How well do first-principles methods describe C4H6O5N6 (P21)?

### Volume
| source | value | notes |
|---|---|---|
| r2SCAN+rVV10 | 9.43 Å³/atom | calculated |
| expt. | 10.02 Å³/atom | 173 K, diffraction |